ordered In0.25Ga0.75Se [P3m1], +2% (0001) biaxial strain | PBE+D3(BJ) | volume 26 Å³ per atom
ellisite (Tl3AsS3) | r2SCAN meta-GGA | volume 28 Å³ per atom [experimental value: volume = 26.41 Å³/atom (diffraction)]
Cu3Au-type ScPt3 | AM05 | volume 15 Å³ per atom [experimental value: volume = 15.50 Å³/atom (diffraction)]
ZnReS4 [P2/m], 3 GPa | GGA-PBEsol | volume 16 Å³ per atom
KLaHfNbO6 [F-43m], at 3 GPa | GGA-PBEsol | volume 13 Å³ per atom
Re [P6_3/mmc], under uniaxial strain of +2% in the [0001] direction | r2SCAN meta-GGA | volume 15 Å³ per atom
Si2GeN4 [P1] | GFN1-xTB (tight binding) | volume 12 Å³ per atom
Sr2Zn2MnF12 [P-1] | PBE+U | volume 14 Å³ per atom
Ge3S2Se [I4/mmm] | LAK | volume 22 Å³ per atom
ErReAg4 [F-43m] | PET-OMat-S (machine-learned potential) | volume 19 Å³ per atom
Nb3TiC2 [Cm] | PET-OMat-S (machine-learned potential) | volume 14 Å³ per atom
Hf5Pt3Si8 [Pm] | r2SCAN meta-GGA | volume 16 Å³ per atom
B3P2As [I-4m2], +1% uniaxial strain along [100] | DFT-LDA | volume 12 Å³ per atom
V2S5 [P2/m], 3 GPa | GGA-PBEsol | volume 20 Å³ per atom
W3ReSe8 [Pmm2] | PBE+D3(BJ) | volume 20 Å³ per atom
HfTaGe2Si2 [C2] | GGA-PBE | volume 16 Å³ per atom